First-principles data

With DFT (PBEsol), we obtain for rock-salt PbTe (space group Fm-3m) (remark: without LO-TO splitting) a highest zone-center phonon of 45 cm-1. Experimentally, it has a highest zone-centre phonon of 31.46 cm⁻¹ (rocksalt, 296 K, inelastic neutron scattering).

With LAK, we obtain for zero-dimensional perovskite Br6Cs4Pb (space group R-3c, no. 167) (remark: without LO-TO splitting) a highest zone-center phonon of 125 cm-1. In the lab, Br6Cs4Pb (R-3c) shows a highest zone-centre phonon of 126 cm⁻¹ (film, Raman spectroscopy).

With BLYP, we obtain for Cu2SnS3 (space group Cc) (remark: without LO-TO splitting) a highest zone-center phonon of 301 cm-1.

Calculations on ISbSe (space group Pnma, no. 62) with SCAN (remark: without LO-TO splitting) yield a highest zone-center phonon of 214 cm-1. When ISbSe (Pnma) is measured, the highest zone-centre phonon is 207 cm⁻¹ (film, Raman).

Calculations on Ba2YCu3O7 (space group Pmmm) with r2SCAN+U (remark: without LO-TO splitting) yield a highest zone-center phonon of 584 cm-1.

Calculations on galena (PbS) (space group Fm-3m, no. 225) with BEEF-vdW (remark: without LO-TO splitting) yield a highest zone-center phonon of 27 cm-1. Measurements on it find a highest zone-centre phonon of 65 cm⁻¹ (at 300 K).

With r2SCAN+D4, we obtain for KNb3O8 (space group Cmcm) (remark: without LO-TO splitting) a highest zone-center phonon of 997 cm-1.

With PBEsol, harmonic, on the crystal relaxed again in that, we obtain for AlB2-type B2Mg (remark: without LO-TO splitting) a highest zone-center phonon of 692 cm-1.

With r2SCAN+D3, we obtain for B1 MgO (remark: without LO-TO splitting) a highest zone-center phonon of 413 cm-1. As measured, it has a highest zone-centre phonon of 396.5 cm⁻¹ (rocksalt, single crystal, 295 K, infrared reflectance).

Calculations on rutile F2Mn (space group P42/mnm, no. 136) with RPBE (remark: without LO-TO splitting) yield a highest zone-center phonon of 418 cm-1. Experimentally, it has a highest zone-centre phonon of 480.5 cm⁻¹ (rutile, antiferromagnetic, 5 K, Raman scattering).

With BEEF-vdW, we obtain for ZB AsGa (remark: without LO-TO splitting) a highest zone-center phonon of 246 cm-1. Measurements on AsGa (F-43m) find a highest zone-centre phonon of 267.5 cm⁻¹ (zone-centre TO phonon).

Calculations on epsilon-FeSi (space group P213, no. 198) with r2SCAN+D3 (remark: without LO-TO splitting) yield a highest zone-center phonon of 496 cm-1. As measured, it has a highest zone-centre phonon of 436 cm⁻¹ (cubic B20, Raman scattering).

With revTPSS, we obtain for zinc-blende GaP (space group F-43m, no. 216) (remark: without LO-TO splitting) a highest zone-center phonon of 348 cm-1. As measured, it has a highest zone-centre phonon of 367 cm⁻¹ (zinc blende, Raman spectroscopy).

With PET-OMAD, harmonic, on a structure that the potential relaxed and DFT didn't, we obtain for m-GaTe (remark: without LO-TO splitting) a highest zone-center phonon of 274 cm-1. As measured, it has a highest zone-centre phonon of 283.8 cm⁻¹ (monoclinic, angle-resolved polarized Raman).

Calculations on FePS3 (space group C2/m, no. 12) with PBE+D3 (remark: D3 may have made this false; without LO-TO splitting) yield a highest zone-center phonon of 557 cm-1. Experimentally, it has a highest zone-centre phonon of 580 cm⁻¹ (at room temperature, by Raman scattering, on a single crystal).

With HSE06+D3, we obtain for B1 IRb (remark: without LO-TO splitting) a highest zone-center phonon of 85 cm-1. Measurements on IRb (Fm-3m) find a highest zone-centre phonon of 76 cm⁻¹ (film, far-infrared transmission).

With vdW-DF3-opt2, we obtain for F6GdK3 (space group P21/c, no. 14) (remark: without LO-TO splitting) a highest zone-center phonon of 451 cm-1.

With PBEsol, harmonic, on the crystal relaxed again in that, we obtain for GdFeO3 (space group Pnma) (remark: without LO-TO splitting) a highest zone-center phonon of 558 cm-1. In the lab, GdFeO3 (Pnma) shows a highest zone-centre phonon of 640.5 cm⁻¹ (powder, 80 K, Raman).

Calculations on wurtzite AlN (space group P63mc) with PET-OMat, harmonic, on a structure that the potential relaxed and DFT didn't (remark: without LO-TO splitting) yield a highest zone-center phonon of 705 cm-1. Experimentally, AlN (F-43m) has a highest zone-centre phonon of 646 cm⁻¹ (film, infrared spectroscopic ellipsometry).

With r2SCAN, harmonic, we obtain for delafossite LaCuO2 (space group R-3m) (remark: without LO-TO splitting) a highest zone-center phonon of 651 cm-1. When it is measured, the highest zone-centre phonon is 652 cm⁻¹ (3-layer polytype, powder, Raman).

With BLYP, we obtain for S3SnZr (space group Pnma, no. 62) (remark: it relaxed far from the starting structure; without LO-TO splitting) a highest zone-center phonon of 304 cm-1. Measurements on it find a highest zone-centre phonon of 331.5 cm⁻¹ (single crystal, 5 K, Raman).

Calculations on zinc-blende ClCu (space group F-43m, no. 216) with vdW-DF-cx (remark: without LO-TO splitting) yield a highest zone-center phonon of 162 cm-1. When it is measured, the highest zone-centre phonon is 173 cm⁻¹ (single crystal, 80 K, Raman).

With RPBE, we obtain for cubic O2Zr (remark: without LO-TO splitting) a highest zone-center phonon of 537 cm-1. In the lab, O2Zr (monoclinic, P21/c) shows a highest zone-centre phonon of 757 cm⁻¹ (highest Raman-active mode, Raman spectroscopy).

Calculations on K2SO4 (space group Pnma) with r2SCAN, harmonic (remark: without LO-TO splitting) yield a highest zone-center phonon of 1164 cm-1. Experimentally, it has a highest zone-centre phonon of 1146 cm⁻¹ (powder, Raman).